Experimentally, TaC (Fm-3m) has a volume of 11.04 Å³/atom (diffraction). Within r2SCAN, at 300 K with vibrations, rock-salt TaC [Fm-3m] is found to have a V(300 K) from r2SCAN with phonon contributions of 11.20 Å³/atom.
Co₃Ga₂Ge(131) surface [Cmmm] was studied in DFT (r2SCAN), where its vacuum work function equals 4.68 eV.